DFT results

With r2SCAN, we obtain for cubic ZrNi4Cu in F-43m, cubic a mean Bader basin volume (Zr) of 12.6 Å³, a mean Bader basin volume (Ni) of 12.1 Å³ and a mean Bader basin volume (Cu) of 13.0 Å³.
With r2SCAN+rVV10 shifted to the HSE06 gap, we obtain for monoclinic Rb3Sc2NpTe6 in C2/m, monoclinic a calculated onset above band gap of 0.27 eV, an onset of direct absorption at 10 per μm of 2.20 eV, a direct absorption at 589 nm of 6.2 per μm and an efficiency of an ideal solar cell 0.5 μm thick by direct absorption of 22.4 %.
With r2SCAN, we obtain for monoclinic BaWN3 in P2_1/c, monoclinic a hole mass (at 8° from the normal to the bc plane) of 0.63 m_e, a hole mass (along b) of 2.3 m_e and a hole mass (at 8° from c) of 4.6 m_e.
With r2SCAN, we obtain for Nb2RuTe4 in C2/m an elastic constant (C11) of 160 GPa, an elastic constant (C12) of 55.0 GPa, an elastic constant (C13) of 40.7 GPa, an elastic constant (C22) of 144 GPa, an elastic constant (C23) of 60.9 GPa and an elastic constant (C33) of 189 GPa.
With r2SCAN, we obtain for tetragonal InGaSn5 in P4/mmm, tetragonal a colour CIELAB (L*) of 94, a colour CIELAB (a*) of 0.00, a colour CIELAB (b*) of 0.00 and a colour CIELAB (C*) of 1.
With r2SCAN+U shifted to the HSE06 gap, we obtain for monoclinic Ca3Fe6Sn2O16 in Pm, monoclinic a refractive index at long wavelengths of 2.10, an electronic permittivity of 4.41, a refractive index at 589 nm of 2.19, a birefringence at long wavelengths of 0.095, a birefringence at 589 nm of 0.114 and an onset of direct absorption at 1 per μm of 3.07 eV.
Calculations on tetragonal ordered LiGa0.5Al0.5Se2 in I-4, tetragonal with r2SCAN yield a mean electron mass of 0.35 m_e.
With r2SCAN+rVV10, we obtain for triclinic C20H10O18Sm2 in P-1, triclinic a volume of 10 Å³/atom.
With r2SCAN, we obtain for Rb2KScF6 in I4/m a volume of 18 Å³/atom. Experiment gives it a volume of 18.27 Å³/atom (240 K, diffraction).
With r2SCAN, we obtain for orthorhombic Ba2Sr3Zn2 in Cmmm, orthorhombic a reflectance (450 nm) of 45 %, a reflectance (550 nm) of 56 %, a reflectance (633 nm) of 61 % and a reflectance (650 nm) of 63 %.
With r2SCAN+U, we obtain for triclinic Ag2Fe(BO3)2 in P-1, triclinic an electrons per atom (filled shells, O 2p) of 5.0 and a band centre from the Fermi level (filled shells, O 2p) of -3.75 eV.
Calculations on monoclinic BaSmTcN4 in P2_1/m, monoclinic with r2SCAN yield an energy of formation of -1.0 eV/atom.